Calculated properties

r2SCAN run on Ag₂CaS₂ (P3̄m1, #164) finished: bulk modulus B_0 = 66 GPa
r2SCAN+rVV10 run on Ni₃NaS₃ (P6₃/m, #176) finished: bulk modulus B_0 = 45 GPa
r2SCAN+rVV10 run on Ca2Sb2O7 (Fd-3m) finished: bulk modulus B_0 = 167 GPa; vs experimental value: Ca2Sb2O7 (Imma): bulk modulus = 154.6 GPa (295 K, high-pressure X-ray diffraction to 9.23 GPa)
PBEsol run on Sr5Ge2Bi (I4/mcm) finished: bulk modulus B_0 = 33 GPa
r2SCAN run on In₂Ag₃Ba₂ (Cmcm, #63) finished: bulk modulus B_0 = 40 GPa
r2SCAN run on Cu₃IrMg₂ (R3̄m, #166) finished: bulk modulus B_0 = 131 GPa
r2SCAN+U run on V₂LiO₅ (Pmn2₁, #31) finished: bulk modulus B_0 = 62 GPa
r2SCAN run on InCa₂PN₄ (P2₁, #4) finished: bulk modulus B_0 = 119 GPa
r2SCAN+U run on UCaLi₂F₈ (I4̄, #82) finished: bulk modulus B_0 = 74 GPa
r2SCAN run on Na2MgGeO4 (Pc) finished: bulk modulus B_0 = 75 GPa
r2SCAN run on Ba₇SiN₆ (Pbcn, #60) finished: bulk modulus B_0 = 56 GPa
r2SCAN run on double perovskite neodymium magnesium titanate finished: bulk modulus B_0 = 167 GPa
r2SCAN run on Hf2TiC3 (P-3m1) finished: bulk modulus B_0 = 247 GPa
r2SCAN+rVV10 run on AgMg2GaSe4 (Pmn21) finished: bulk modulus B_0 = 55 GPa
r2SCAN run on InSc₂N (P6₃/mmc, #194) finished: bulk modulus B_0 = 109 GPa
r2SCAN run on InNb₆C₄ (Cmcm, #63) finished: bulk modulus B_0 = 223 GPa
r2SCAN run on Cu5As (Cmmm) finished: bulk modulus B_0 = 144 GPa
PBEsol run on cubic perovskite MoBaO₃ finished: bulk modulus B_0 = 198 GPa
r2SCAN+rVV10 run on Ni₂Tb₅Sb (I4/mcm, #140) finished: bulk modulus B_0 = 70 GPa
r2SCAN run on Ti2GeH (I4/mcm) finished: bulk modulus B_0 = 149 GPa
r2SCAN+U run on CdMn2O4 (I41/amd) finished: bulk modulus B_0 = 132 GPa
r2SCAN run on AuPd₂NaSi₂ (Imma, #74) finished: bulk modulus B_0 = 113 GPa
r2SCAN run on AlCo₃Mg₂S₈ (R3̄m, #166) finished: bulk modulus B_0 = 100 GPa
r2SCAN run on BiCa₂K₃O₆ (C2/m, #12) finished: bulk modulus B_0 = 75 GPa